Experimentally, Hg2SnSe4 (I-4) has a volume of 27.55 Å³/atom (diffraction).
Task: estimate the r²SCAN+rVV10 result for tetragonal Hg2SnSe4 [I-4, #82].
Answer: atomic volume 28.1 Å3/atom

Experimentally, Cu3V2O8 (P-1) has a density of 4.5 g/cm³ (mcbirneyite, calculated from X-ray cell).
Task: estimate the DFT-HSE06 result for triclinic copper(II) orthovanadate (Cu3V2O8) [P-1, #2].
Answer: theoretical Eg^dir 3.48 eV, ρ_calc 4.21 g cm⁻³ and energy above the convex hull of competing phases 6 meV/atom